C2H4O2N2 (P21/c): theory against experiment

Volume
- expt.: 9.66 Å³/atom (293 K, diffraction)
- calculated, r2SCAN+rVV10: 8.73 Å³/atom